Computed values

formula & symmetry & system & method & result & experiment \\
\hline
Hf₅N₈Si & R-3m & - & PBE & volume 12.5 Å³/atom & - \\
Cu₄InSn & F-43m & at 8 GPa & BLYP & calculated band gap 0.00 eV & - \\
NaCa2LaTi4O12 & P-42m & +1.6% biaxial strain in the (100) plane, other dimensions held & HSE06+D3(BJ)-ATM & calculated band gap 3.27 eV & - \\
Ca₂Eu₂Ge₄In₃ & C2/m & - & PBE+U & largest spin moment on one atom 6.740 μB & - \\
BGaP₂ & R3m & - & PBE & hole mass (harmonic mean over directions) 0.261 m_e; shear modulus (Hill average) 78.13 GPa; Young's modulus (Hill average) 187.0 GPa; elastic constant C11 199.2 GPa; elastic constant C12 46.47 GPa & - \\
ordered Si₀.₂₅Ge₀.₇₅O₂ & C2 & +1% uniaxial strain along [010] & HSE06 & calculated smallest direct gap 5.788 eV & - \\
Y2ScInN4 & Pmmm & +4.5% shear strain between [100] and [010] & r2SCANh & calculated band gap 1.59 eV & - \\
orthorhombic calcium chloride & Pnnm & -2% biaxial strain in the (100) plane & AM05 & calculated band gap 5.42 eV & unstrained CaCl2 (Pnnm): band gap = 10.5 eV (single crystal, XPS and quantum yield) \\
hcp lead & P6₃/mmc & - & PET-OMat-S (machine-learned potential) & volume 32.4 Å³/atom & volume = 29.31 Å³/atom (diffraction) \\
Mg₄N₄Zr & P-43m & +0.5% biaxial strain in the (001) plane & GW (G0W0 from PBEsol) & calculated smallest direct gap 3.657 eV & - \\
AlB7N8 & Cm & - & WC & calculated smallest direct gap 1.920 eV & - \\
wurtzite lithium bromide & - & - & HSE06@PBE & calculated smallest direct gap 5.971 eV & LiBr (Fm-3m): optical gap = 7.2 eV (lowest absorption peak) \\